According to r²SCAN, InAl4AsSb4 (R3m) has an effective mass of electrons of 0.10 m₀. According to PET-MAD-S 1.6 (machine-learned potential), CdRhPdZn (F-43m) has a G_VRH of 50.22 GPa, a VRH Young's modulus of 134.9 GPa, a C11 of 187.0 GPa, a C12 of 121.0 GPa, a C44 of 66.52 GPa and an isotropic Poisson ratio (VRH) of 0.343. At the GGA-PBEsol level, LaY2C3O9F3 (Amm2) (remark: doubtful) shows a hole eff. mass (directional harmonic avg.) of 2.339 m₀. At the GGA-PBEsol level, ReAlSi (P4/nmm) shows a cell volume per atom of 13.4 A^3/atom. At the LAK level, InAl5P6 (P3m1) shows a hole eff. mass (directional harmonic avg.) of 0.455 m₀. According to DFT-LDA, CoAgSn4 (P4/mmm) has a cell volume per atom of 21.3 A^3/atom. According to r²SCAN, Ti3Cu4 (I4/mmm) (-1% biaxial strain in the (001) plane) has a D(E) averaged from about 0.2 eV below to about 0.2 eV above EF of 0.404 states/eV per atom, a spin polarization P close to the Fermi level of -3.87 %, a highest spin moment of any atom of 0.403 μB, an energy difference ΔE with respect to the unstrained lattice of 1.861 meV/atom and a mean in-plane stress σ∥ (positive = tensile) of -2.101 GPa. In the lab, unstrained Ti3Cu4 (I4/mmm) shows an ordered moment of 0.17 μB (single crystal, for Ti, 5 K, single-crystal neutron diffraction). According to LAK, Ir2Ni2GeSi (P4mm) has a cell volume per atom of 13.1 A^3/atom. At the r²SCAN level, RbKMgH4 (I4mm) (pressure: 20 GPa) (remark: without LO-TO splitting) shows a highest-frequency Γ mode without LO–TO splitting of 1810 1/cm. At the GGA-PBEsol level, ZnO (P42/mnm) shows a theoretical direct gap Eg,dir of 0.729 eV. When ZnO (wurtzite, P63mc) is measured, the band gap is 3.37 eV. At the revTPSS level, SrNiZnGa (R3m) shows a theoretical bandgap of 0.00 eV. At the r2SCAN+rVV10 level, ZrTaZn4 (F-43m) shows a formation enthalpy of -0.22 eV atom⁻¹. At the r²SCAN level, B1 TiC (-1.5% axial strain in the [001] direction) shows a D(E) averaged from about 0.2 eV below to about 0.2 eV above EF of 0.127 states/eV per atom, a direction-averaged Drude plasma frequency of 3.792 eV, a basal-plane Drude plasma energy ħω_p of 3.819 eV, a Drude ħω_p (c-axis component) of 3.736 eV, a direction-averaged resistivity scaling figure of merit (ρ0λ) of 23.74 10⁻¹⁶ Ω m² and a bulk resistivity × MFP, basal plane of 23.39 10⁻¹⁶ Ω m². According to GGA-PBEsol, SiCO4 (P1) has a vt (polycrystal) of 3.995 km/s and an elastic-constant Debye temperature TD of 579.5 K. According to GGA-PBEsol, ilmenite-type MgSnO3 (R-3) has a theoretical bandgap of 2.71 eV. Measurements on MgSnO3 (phase not stated) find an optical gap of 3.38 eV (film, direct allowed, spray-deposited from 1:1 Mg:Sn solution, annealed at 500 C, Tauc plot). At the PET-OMAD-S (machine-learned potential) level, Na2MgSnSe4 (I-4) (pressure: 1 GPa) (remark: doubtful: it relaxed to a cell whose proportions differ from the given one's by over 8%; without LO-TO splitting) shows a highest-frequency Γ mode without LO–TO splitting of 314 1/cm.